DFT results

1. Ta₆AgAu₃ in Amm2, No. 38: HSEsol+SOC theoretical band gap E_g 0.00 eV
2. SrAgIn in Imm2, -0.75% biaxial strain in the (001) plane: hybrid DFT (HSE06) theoretical band gap E_g 0.00 eV
3. TiCo₂Ni in Cmmm, No. 65: DFT (r2SCAN) (remark: doubtful) theoretical band gap E_g 0.00 eV
4. Rb₂NbSeI₂Br₃ in Fmm2, No. 42: HISS theoretical band gap E_g 2.20 eV
5. TlAlMo2O8 in P-3m1, on the lattice of CsAlMo2O8: LC-ωPBE theoretical band gap E_g 11.18 eV
6. BeCdSn₂SbAs₃ in Cm, No. 8: HISS theoretical band gap E_g 0.42 eV
7. Ba₃Al₂Zn in P4/mmm, No. 123: DFT (r2SCAN) theoretical band gap E_g 0.00 eV
8. VClBr3 in Pmn21, at 3 GPa: HSE06+D3(BJ) theoretical band gap E_g 1.77 eV
9. ZnPt₂In in Cmcm, No. 63: DFT (r2SCAN) theoretical band gap E_g 0.00 eV
10. ordered GaTe₀.₂₅Se₀.₂₅S₀.₅ in Cm, No. 8, -1% biaxial strain in the (100) plane: HSE06+D3(BJ) theoretical band gap E_g 1.82 eV
11. Ti₃S₂Se₄ in P3̄m1, No. 164, on the lattice of Ge3S2Se4: rev-vdW-DF2 theoretical band gap E_g 0.00 eV
12. Ba3Sr3Te2Se4 in C2: DFT (r2SCAN) theoretical band gap E_g 2.25 eV
13. CaNi₂As₂ in P3̄m1, No. 164: DFT (PBEsol) theoretical band gap E_g 0.00 eV [experiment: CaNi2As2 (I4/mmm): band gap 0 eV (a metal, no gap)]
14. Mo₂Ni in I4/mcm, No. 140, on the lattice of Ta2Ni: DFT (r2SCAN) theoretical band gap E_g 0.00 eV
15. ordered CuScS₀.₅Te₁.₅ in C2, No. 5: hybrid DFT (HSE06) theoretical band gap E_g 0.43 eV
16. Mg4Au4GaHg3 in P-43m: AM05 theoretical band gap E_g 0.00 eV